potassium lanthanum sulfide (KLaS2) in R-3m, -1.5% uniaxial strain along [1-100] / revTPSS / average volume per atom 29.0 Å3/atom [lab value: unstrained KLaS2 (R-3m): volume 28.79 Å³/atom (300 K, diffraction)]
Ag2ZnSnS4 in Pc / PBEsol / E_f -0.40 eV/atom
CsRb2VO4 in I-42m, at 2.5 GPa / r2SCAN / average volume per atom 20.5 Å3/atom
VW4 in R-3m / HSE06 / computed electronic band gap 0.00 eV